First-principles data

Experiment gives unstrained Sb (R-3m) a volume of 29.99 Å³/atom (78 K, diffraction). When rhombohedral Sb [R-3m] (-2.4% biaxial strain in the (0001) plane) is calculated with PBE+D3, the volume is 31 Å³/atom.
We ran HSEsol on K2AuSbCl6 [Fm-3m] (on the lattice of K2AgSbCl6) and found that its calculated band gap is 0.8 eV.
When TiNbO4 [Pca21] (-3.6% biaxial strain in the (100) plane) is calculated with DFT-PBE, the density of states within about 0.4 eV of the Fermi level is 0.503 states/eV per atom, the spin polarisation near the Fermi level is 35.74 %, the largest spin moment on one atom is 0.377 μB, the energy relative to the unstrained cell is 21.90 meV/atom and the mean in-plane stress, positive in tension is -8.112 GPa.
When rhombohedral ordered HfS1.75Se0.25 [R3m] is calculated with DFT-PBEsol, the electron effective mass is 0.24 m_e.
We ran DFT-r2SCAN on cubic ordered GaP0.25As0.75 [P-43m] (on the lattice of In4PAs3) and found that its mean distance to the nearest neighbour is 2.601 Å and its mean distance from the Ga site to its 4 nearest neighbours is 2.623 Å.
We ran DFT-PBEsol on rock salt CrN [Fm-3m] (remark: not the ground state) and found that its magnetic moment is 0.9 μB/atom.
When a sheet of BSb (+2% biaxial strain in its plane) is calculated with DFT-PBE, the calculated band gap is 0.4 eV.
We ran r2SCAN+rVV10 on trigonal ruthenium cobalt nickel silicide (RuCoNiSi6) [P3m1] (at 20 GPa) and found that its density of states within about 0.2 eV of the Fermi level is 0.286 states/eV per atom.
When an atomically thin sheet of bismuth selenide (Bi2Se3) is calculated with HSE06@PBE, the calculated band gap is 1.4 eV.
When monoclinic GePb2O6 [C2] is calculated with DFT-PBE, the electron effective mass is 0.20 m_e.
As measured, Na3P (P63/mmc) has a volume of 23.32 Å³/atom (165 K, diffraction). When hexagonal Na3P [P63/mmc] is calculated with DFT-r2SCAN, the volume is 23 Å³/atom.
In the lab, BaTiO3 (R3m) at ambient pressure shows a volume of 12.83 Å³/atom (diffraction). When rhombohedral BaTiO3 (at 6 GPa) is calculated with rigid-ion Morse (force field) (remark: doubtful), the volume is 12 Å³/atom.
We ran DFT-PBEsol on orthorhombic ordered Ge0.5Si0.5O2 [C2221] (+1% uniaxial strain along [001]) and found that its volume is 14 Å³/atom.
Experiment gives WTe2 (orthorhombic Td, Pmn21) a = 3.496, b = 6.282, c = 14.073 Å (earlier experimental lattice parameter, on the paper's own axes). Experiment gives unstrained WTe2 (orthorhombic, Pmn21) a density of 9.43 g/cm³ (298 K). We ran PBE+D3(BJ) on Td-WTe2 (-2% uniaxial strain along [010]) and found that its lattice constant a is 3.499 Å, its lattice constant b is 6.138 Å, its lattice constant c is 13.77 Å, its density is 9.862 g/cm³, its mean distance to the nearest neighbour is 2.743 Å and its shortest distance from W to its first shell of neighbours is 2.721 Å.
When orthorhombic Se [Pmma] is calculated with DFT-PBEsol, the density of states within about 0.2 eV of the Fermi level is 0.470 states/eV per atom.
When Cd2Zn2S3Se [P3m1] is calculated with MACE-MPA-0 (machine-learned potential), the volume is 24 Å³/atom.
When trigonal FeCo2Ni intermetallic [P3m1] is calculated with DFT (LDA) (remark: doubtful: it includes the strain energy of another functional's geometry), the formation energy is 0.1 eV/atom.
When FePt (CuAuI type, P4/mmm) is measured, the ordered moment is 2.8 μB (for Fe, 300 K, ordered, moment parallel to c, neutron diffraction). We ran DFT (LDA) on cubic FePt intermetallic [Pm-3m] (remark: not the ground state) and found that its density of states within about 0.2 eV of the Fermi level is 1.478 states/eV per atom, its spin polarisation near the Fermi level is -80.41 % and its largest spin moment on one atom is 2.855 μB.
Measurements on KAg3Se2 (C2/m) find a volume of 23.98 Å³/atom (diffraction). When monoclinic potassium silver selenide (KAg3Se2) [C2/m] is calculated with DFT-r2SCAN, the volume is 24 Å³/atom.
We ran WC on simple cubic Sn (remark: doubtful) and found that its density of states within about 0.2 eV of the Fermi level is 0.570 states/eV per atom.
When tetragonal ordered Ba0.5Ca0.5WO4 [I-4] (at 5 GPa) is calculated with SCAN, the electron effective mass is 2.12 m_e.
When hexagonal vanadium nitride (VN) [P63/mmc] (on the lattice of FeN) is calculated with DFT-PBE, the mean distance to the nearest neighbour is 2.013 Å and the mean distance from the V site to its 6 nearest neighbours is 2.013 Å.
When tetragonal yttrium platinum silicide (YPt2Si2) [I4/mmm] is calculated with PET-OMat-S (machine-learned potential), the volume is 17 Å³/atom.
When orthorhombic ordered Cd0.25Zn0.75Se0.75Te0.25 [Pmm2] (+3.6% shear strain between [010] and [100]) is calculated with PET-OMAD-S+D3(BJ) (machine-learned potential), the energy relative to the unstrained cell is 1.359 meV/atom and the shear stress is 0.491 GPa.
We ran DFT-PBE on cubic double perovskite Ba2MgWO6 (+1.6% biaxial strain in the (001) plane, other dimensions held) and found that its calculated smallest direct gap is 2.954 eV.
When monoclinic Tl2BiSbTe4 [C2/m] is calculated with DFT-PBE, the volume is 35 Å³/atom.
When hexagonal HfAl intermetallic [P-6m2] (-2% uniaxial strain along [1-100]) is calculated with DFT-PBEsol, the volume is 19 Å³/atom.
When an atomically thin sheet of P is calculated with DFT (LDA), the mean in-plane Young's modulus of the sheet is 84.38 N/m.
We ran DFT-PBEsol on rhombohedral lanthanum tungsten selenide (La2WSe6) [R-3] (at 1.5 GPa) and found that its volume is 24 Å³/atom.
We ran DFT (LDA) on rhombohedral ordered AlAs0.5Sb0.5 [R3m] (+0.8% biaxial strain in the (10-10) plane) and found that its lowest optical phonon at the zone centre (negative if imaginary) is 61.31 cm⁻¹.
When tetragonal sodium lanthanum hafnium oxide (NaLaHf2O6) [P4/mmm] is calculated with LAK, the calculated smallest direct gap is 4.592 eV.
When cubic YScFe4 intermetallic [F-43m] is calculated with DFT-r2SCAN, the magnetic moment is 1.1 μB/atom.